Calculated properties

AlCu$_{2}$InO$_{4}$ (space group P2/m); HSE03; theoretical smallest direct gap: 2.400 eV
Ruddlesden–Popper O$_{7}$Sr$_{3}$Ti$_{2}$; GGA-PBE; volume: 13.2 Å³/atom; vs experimental value: volume = 12.92 Å³/atom (diffraction)
GeBi3SbTe7 (space group P3m1); optB88-vdW; volume: 33.8 Å³/atom
Fe$_{6}$NiPt (space group P4/mmm), -0.75% uniaxial strain parallel to [110]; GGA-PBEsol; mean transverse strain: 0.308 %
AlGa$_{3}$N$_{4}$ (space group P3m1), +1% biaxial strain in (0001), no Poisson relaxation; HSE06@PBE; theoretical band gap: 3.71 eV; vs experimental value: Al0.25Ga0.75N (alloy, amorphous): optical gap = 4.1 eV (film, from transmission cutoff near 300 nm, UV-visible transmission)
AlTa (space group P$\bar{6}$m2); PET-OMat-S (machine-learned potential); volume: 17.2 Å³/atom
wurtzite aluminum antimonide; GGA-PBEsol; elastic constant C13: 26.54 GPa; elastic constant C33: 109.7 GPa; elastic constant C44: 22.83 GPa; Poisson's ratio (Hill average): 0.275; Vickers hardness (empirical estimate): 4.285 GPa; longitudinal speed of sound in a polycrystal: 4.644 km/s; vs experimental value: AlSb (F-43m): Poisson's ratio = 0.268 (isotropic average of measured elastic constants), Knoop hardness = 400 kgf/mm², longitudinal speed of sound = 4.91 km/s
calcium fluoride (CaF$_{2}$) (space group P4$_{2}$/mnm); GGA-PBE (remark: without LO-TO splitting); highest zone-center phonon frequency: 413 cm-1; vs experimental value: CaF2 (fluorite, Fm-3m): highest zone-centre phonon = 320 cm⁻¹ (Raman spectroscopy)
CHf$_{2}$P$_{5}$Zr$_{4}$ (space group P3m1); SevenNet-0 (machine-learned potential); elastic constant C44: 99.78 GPa; Poisson's ratio (Hill average): 0.296; longitudinal speed of sound in a polycrystal: 5.683 km/s; transverse speed of sound in a polycrystal: 3.058 km/s; elastic Debye temperature: 392.3 K
hexagonal diamond (carbon), +1% (0001) biaxial strain; SCC-DFTB (tight binding); lowest optical phonon at the zone centre (negative if imaginary): 569.0 cm⁻¹
calcite-type GaBO3 (space group R-3c); GGA-PBE (remark: without LO-TO splitting); highest zone-center phonon frequency: 1205 cm-1
SSe$_{3}$W$_{2}$ (space group P3m1), +1.5% uniaxial strain parallel to [1$\bar{1}$00]; r²SCAN+rVV10; energy relative to the unstrained cell: 2.735 meV/atom; uniaxial stress, positive in tension: 2.946 GPa
hexagonal La2O3 (space group P-3m1), +3% biaxial strain in the (0001) plane, other dimensions held; PBE+D3(BJ); energy relative to the unstrained cell: 27.76 meV/atom; mean in-plane stress, positive in tension: 8.415 GPa
CuAu-I AlAs$_{2}$Ga, +3% uniaxial strain parallel to [100]; LDA; volume: 22.5 Å³/atom
BiAlS3 (space group R3c); GGA-PBE; theoretical band gap: 1.41 eV
hafnia (HfO$_{2}$) (space group P4$_{2}$/nmc), external pressure of 9 GPa; GGA-PBEsol; volume: 10.5 Å³/atom; vs experimental value: HfO2 (P21/c) at ambient pressure: volume = 11.53 Å³/atom (diffraction)
Al$_{3}$GaNi$_{4}$ (space group P4/mmm); GGA-PBEsol; volume: 11.8 Å³/atom
cubic cesium cadmium chloride; PET-OMat-S (machine-learned potential); bulk modulus: 29 GPa
Bi$_{3}$GeSbSe$_{7}$ (space group P3m1); rVV10; density: 6.669 g/cm³; mean distance to the nearest neighbour: 2.911 Å; lattice constant a: 4.181 Å; lattice constant c: 22.60 Å; mean distance from the Se site to its first shell of neighbours: 2.982 Å
CdZn2O3 (space group P63mc); GGA-PBE; density: 5.819 g/cm³; mean distance to the nearest neighbour: 2.026 Å; lattice constant a: 3.383 Å; lattice constant c: 16.76 Å; mean distance from the Cd site to its 4 nearest neighbours: 2.194 Å
rock-salt GaN (space group Fm-3m); GFN1-xTB (tight binding); volume: 11.0 Å³/atom; vs experimental value: GaN (P63mc): volume = 11.52 Å³/atom (diffraction)
CaO$_{6}$PbSn$_{2}$ (space group P4/mmm); GGA-PBE; formation energy: -1.69 eV/atom
S$_{4}$TaW, 2D sheet, strained +1.5% along both in-plane axes; GGA-PBEsol; mean distance to the nearest neighbour: 2.424 Å; height between the outermost atoms: 3.088 Å; shortest distance from S to its first shell of neighbours: 2.417 Å; longest distance from S to its first shell of neighbours: 2.469 Å
GeSe$_{2}$Sn (space group Pmc2$_{1}$), +2% uniaxial strain parallel to [100]; rev-vdW-DF2; volume: 25.4 Å³/atom
CrGe$_{2}$Te$_{6}$W, 2D sheet, strained +2.4% along both in-plane axes; PW91; net magnetic moment: 0.25 μB/atom
δ1-molybdenum mononitride, -2% (10$\bar{1}$0) biaxial strain; GGA-PBEsol; volume: 9.6 Å³/atom; vs experimental value: unstrained MoN (P63mc): volume = 10.01 Å³/atom (diffraction)
MoReS$_{4}$, 2D sheet, strained +1.5% along both in-plane axes; GGA-PBEsol; density of states within about 0.2 eV of the Fermi level: 0.546 states/eV per atom; energy relative to the unstrained cell: 4.250 meV/atom; mean in-plane stress, positive in tension: 1.555 N/m
CuMgN (space group F$\bar{4}$3m); PET-OMat-S (machine-learned potential); formation energy: -0.02 eV/atom
silica (SiO$_{2}$) (space group C2/c); HSE06@PBE; theoretical smallest direct gap: 7.490 eV; vs experimental value: SiO2 (P42/mnm): optical gap = 8.75 eV (single crystal, 290 K, optical absorption threshold)
HfTi2Nb2N5 (space group R3m), -2% uniaxial strain along [0001]; GGA-PBE; mean transverse strain: 0.620 %
rocksalt magnesium selenide, +2.4% biaxial strain in (111), no Poisson relaxation; GGA-PBEsol; static dielectric constant: 21.2
monoclinic GaInO$_{3}$ (space group C2/m), +1.6% biaxial strain in (001), no Poisson relaxation; GGA-PBEsol; theoretical smallest direct gap: 1.383 eV; vs experimental value: unstrained GaInO3 (β-Ga2O3 type, C2/m): band gap = 3.3 eV (approximate)